Calculated properties

HfNb2N3 (P2/m) | r²SCAN | volume 11.0 Å³ per atom
MnZnTi2O6 (R3) | GGA-PBE | E_form -2.41 eV atom⁻¹
GaCdInO4 (R3m) | SevenNet-0 (machine-learned potential) | volume 13.3 Å³ per atom
simple cubic As | PBE+D3 | incompressibility 81 GPa [expt.: As (R-3m): bulk modulus = 41.2 GPa (single crystal, single-crystal X-ray diffraction in helium at room temperature)]